At the PBE0 level, trigonal AlSc₂N₃ [P3̄m1] ((101̄0) plane strained biaxially by +2%) shows a calculated minimum direct energy gap of 3.697 eV. According to PBEsol, Sr [Im-3m] has a B0 of 13 GPa. In the lab, Sr (Fm-3m) shows a bulk modulus of 11.8 GPa (isothermal). According to PBEsol, cubic antiperovskite Ca₃NBi has an a-axis lattice constant of 4.849 angstrom, a mass per unit volume of 4.998 g/cm3 and a ⟨dNN⟩ of 2.625 angstrom. When it is measured, a = 4.888 Å (diffraction). According to PBE+D4, tetragonal KRbBr₂ [P4/mmm] has a V/N of 39.4 Å³ per atom. According to Tersoff (force field), wurtzite ZnO [P63mc] (+1.6% biaxial strain in the (0001) plane) has a V/N of 12.0 Å³ per atom. In experiments on unstrained ZnO (P63mc), the volume is 11.90 Å³/atom (293 K, diffraction). At the AM05 level, Cu shows a density of states within about 0.4 eV of the Fermi energy of 0.318 states/eV per atom. According to GLLB-SC, O3-CoLiO₂ has a calculated bandgap energy of 2.56 eV. At the PBEsol level, AlAs shows an arithmetic mean of the Voigt and Reuss shear moduli of 39.70 GPa, an E_Hill of 100.6 GPa, an elastic constant C11 of 107.8 GPa, an elastic constant C12 of 54.17 GPa and an elastic constant C44 of 51.67 GPa. In the lab, it shows a shear modulus of 44 GPa, a Young's modulus of 116 GPa, a C11 of 119.9 GPa (zincblende), a C12 of 57.5 GPa (zincblende) and a C44 of 59 GPa. According to PW91, Cu3Ir [Pm-3m] has a formation energy per atom of 0.13 eV atom⁻¹. According to PBEsol, B11 AgZr has an electrical resistivity at 300 K of 14.6 μΩ-cm. According to BLYP, LuCuS2 [P3m1] has a V/N of 21.0 Å³ per atom. Experimentally, LuCuS2 (Pnma) has a volume of 20.06 Å³/atom (diffraction). At the LDA level, Hf2ZrCN2 [P3m1] (remark: doubtful: it includes the strain energy of another functional's geometry) shows a formation energy per atom of -1.80 eV atom⁻¹. At the PBE level, cubic BaF₂ (+3% [110] uniaxial strain) shows a calculated minimum direct energy gap of 6.735 eV. Measurements on unstrained BaF2 (Fm-3m) find a smallest direct gap of 11.0 eV (far-UV reflectance). According to LDA, hexagonal NiIrRu₂ [P6̄m2] has a V/N of 12.7 Å³ per atom. According to PBEsol, cubic BaCl₂ has a ν (Hill average) of 0.328, a speed of sound (longitudinal, polycrystalline) of 3.736 km/s, a polycrystalline shear wave velocity of 1.892 km/s and a Debye temperature ΘD from the average sound velocity of 200.1 K. At the PBEsol level, trigonal NbTiN₂ [P3̄m1] shows a lowest Γ-point phonon frequency excluding acoustic modes (imaginary reported as negative) of 128.7 cm⁻¹, a basal-plane ρe-ph at 300 K of 60.78 μΩ-cm, a ρph(300 K) along c of 31.62 μΩ-cm, an EPC constant λ of 0.576 and an electron MFP at 300 K of 4.043 nm. According to PBE, rhombohedral AlScN₂ [R3m] ([11̄00] axis strained by +1%, remaining dimensions unchanged) (remark: doubtful) has a hole effective mass mh* harmonically averaged over directions of 2.213 mₑ. At the PBEsol level, hcp Sc shows a density of states within about 0.2 eV of the Fermi energy of 1.909 states/eV per atom, a Fermi-surface average of vF of 2.481 10⁵ m/s, an arithmetic mean of the Voigt and Reuss shear moduli of 34.39 GPa, an E_Hill of 86.01 GPa, an elastic constant C11 of 106.8 GPa and an elastic constant C12 of 39.02 GPa. When it is measured, the shear modulus is 29.4 GPa (298 K), the Young's modulus is 75.2 GPa (298 K), the C11 is 99.3 GPa (α, hcp, 300 K) and the C12 is 39.7 GPa (single crystal). At the PET-OMat-S (machine-learned potential) level, rock-salt PbTe ((001) plane strained biaxially by +0.75%) shows an elastic strain energy of 1.217 meV atom⁻¹ and a mean in-plane stress σ∥ (positive = tensile) of 0.719 GPa. According to optB88-vdW, alpha-Ta ((001) plane strained biaxially by -0.75%) has a density of states within about 0.2 eV of the Fermi energy of 1.358 states/eV per atom, a Fermi-surface average of vF of 5.918 10⁵ m/s, an elastic strain energy of 1.408 meV atom⁻¹ and a mean in-plane stress σ∥ (positive = tensile) of -1.709 GPa. According to PBE+D2, AlN has a calculated bandgap energy of 4.16 eV. Measurements on it find a band gap of 6.2 eV (wurtzite, 300 K, direct). According to PBEsol, cassiterite (SnO₂) has a B0 of 190 GPa. When SnO2 (P42/mnm) is measured, the bulk modulus is 218 GPa (rutile, K' assumed 7). According to PBE, B1 LiBr has a ν (Hill average) of 0.241, a speed of sound (longitudinal, polycrystalline) of 3.702 km/s, a polycrystalline shear wave velocity of 2.163 km/s and a Debye temperature ΘD from the average sound velocity of 259.2 K. In the lab, LiBr (Fm-3m) shows a Poisson's ratio of 0.259 (rock salt, 300 K, Hill average of single-crystal elastic constants, ultrasonic pulse), a longitudinal speed of sound of 3.621 km/s (isotropic speed), a transverse speed of sound of 2.07 km/s (at 298 K) and a Debye temperature of 250.6 K (rock salt, 295 K, from elastic constants, Hill average of room-temperature elastic constants). According to GLLB-SC, delafossite AgInO2 [R-3m] (+1.2% biaxial strain in the (0001) plane) has a calculated bandgap energy of 1.35 eV. Experimentally, unstrained AgInO2 (3-layer polytype, R-3m) has a band gap of 2.05 eV (powder, diffuse reflectance).